Computed values

ordered SrZn2Sn0.25Ge0.25Si1.5 (I-42m, No. 121)
functional: r2SCAN
electronic DOS in a window of about ±0.4 eV centered on the Fermi energy: 0.170 states/eV per atom
mixing enthalpy with respect to P-4m2 Sr2Zn4GeSi3 and P-4m2 Sr2Zn4SnSi3: 1.193 meV atom⁻¹

YNi3AlB (P6/mmm, No. 191), neutral V_Y center (next to 6 Al, 12 Ni and 2 Y), 36-atom cell
functional: HSE06
electronic DOS in a window of about ±0.4 eV centered on the Fermi energy: 0.405 states/eV per atom

paramelaconite (Cu4O3)
functional: PBEsol
electronic DOS in a window of about ±0.4 eV centered on the Fermi energy: 0.443 states/eV per atom
electron spin polarization in an energy window around EF: 3.53 %
largest on-site spin moment: 0.261 Bohr magnetons
measured: ordered moment 0.46 μB (single crystal, for Cu, single-crystal neutron diffraction)

CaZn (Cmcm, No. 63), neutral V_Zn center, 24-atom cell
functional: PBEsol
electronic DOS in a window of about ±0.4 eV centered on the Fermi energy: 0.789 states/eV per atom

HfZr6In (P-6m2, No. 187), neutral V_Zr center (site 2 of 2), 24-atom cell
functional: PBEsol
electronic DOS in a window of about ±0.4 eV centered on the Fermi energy: 1.113 states/eV per atom

Be17Hf2 (R-3m, No. 166), neutral V_Be center (10-fold site), 38-atom cell
functional: r2SCAN+SOC
electronic DOS in a window of about ±0.4 eV centered on the Fermi energy: 0.172 states/eV per atom

LaCu3O4 (Pm-3n, No. 223), Zn_Cu center, 1 in 12
functional: r2SCAN+rVV10
electronic DOS in a window of about ±0.4 eV centered on the Fermi energy: 0.375 states/eV per atom

(11-20)-oriented Sc2AsTe surface (P63/mmc, No. 194), 9.8 Å film
functional: HSE06
electronic DOS in a window of about ±0.4 eV centered on the Fermi energy: 0.372 states/eV per atom